{"compound": "rhombohedral InGaNAs(112̄0) slab", "space_group": "R3m, no. 160", "system": "slab thickness = 7.4 Å", "method": "PBEsol", "ionization energy [eV]": 4.84}
{"compound": "orthorhombic Cd₂HgS₃(010) slab", "space_group": "Cmc2₁, no. 36", "system": "slab thickness = 10.8 Å", "method": "N12-SX", "ionization energy [eV]": 6.21}
{"compound": "monoclinic stannous chloride", "space_group": "C2/m, no. 12", "system": "2D slab, layer number N = 1", "method": "HSE12", "remark": "doubtful: the cells may differ in a second way, such as a distortion that only some of them made, so their differences needn't come from the stated change", "ionization energy [eV]": 7.08, "measured": "SnCl2 (Pnma): ionisation energy = 6.6 eV (film, UPS)"}
{"compound": "tetragonal KCdAs(100) slab", "space_group": "P4/nmm, no. 129", "system": "slab thickness = 6.8 Å", "method": "optB88-vdW", "ionization energy [eV]": 3.43}
{"compound": "monoclinic MgPbS₂(100) slab", "space_group": "C2/m, no. 12", "system": "slab thickness = 5.6 Å", "method": "HSE06", "ionization energy [eV]": 5.10}
{"compound": "rhombohedral CsReCl₆(112̄0) slab", "space_group": "R3̄, no. 148", "system": "slab thickness = 4.7 Å", "method": "HSE06", "ionization energy [eV]": 7.30}
{"compound": "rhombohedral Li₃CuCl₄(112̄0) slab", "space_group": "R3m, no. 160", "system": "slab thickness = 3.8 Å", "method": "HLE16", "ionization energy [eV]": 7.79}
{"compound": "tetragonal Cs₂AuBr₇(100) slab", "space_group": "I4/mmm, no. 139", "system": "slab thickness = 15.9 Å", "method": "PBEsol", "ionization energy [eV]": 6.21}
{"compound": "Al2AsSb", "space_group": "P3m1", "system": "(11-20) surface, 4.2 Å film", "method": "HSE12", "ionization energy [eV]": 6.03}
{"compound": "Sc2In3N5", "space_group": "R3m", "system": "(11-20) surface, 3.5 Å film", "method": "optPBE-vdW", "ionization energy [eV]": 4.62}
{"compound": "AgF2H", "space_group": "R-3m", "system": "(11-20) surface, 7.4 Å film", "method": "r2SCAN", "ionization energy [eV]": 6.26}
{"compound": "monoclinic Sr₂VN₃(001) slab", "space_group": "C2/c, no. 15", "system": "slab thickness = 12.2 Å", "method": "r2SCAN+rVV10", "ionization energy [eV]": 4.01}
{"compound": "monoclinic LiAuP₂(010) slab", "space_group": "C2/m, no. 12", "system": "slab thickness = 4.8 Å", "method": "PBEsol", "ionization energy [eV]": 4.61}
{"compound": "tetragonal CdZn₄S₄Se(100) slab", "space_group": "I4̄m2, no. 119", "system": "slab thickness = 7.8 Å", "method": "MS-B86bl", "ionization energy [eV]": 5.83}
{"compound": "orthorhombic tritin tetroxide(100) slab", "space_group": "Pbam, no. 55", "system": "slab thickness = 10.9 Å", "method": "PBEsol", "ionization energy [eV]": 5.33}
{"compound": "monoclinic TlHCl₂", "space_group": "P2₁/m, no. 11", "system": "2D slab, N = 3 layers", "method": "SCAN+rVV10", "ionization energy [eV]": 7.15}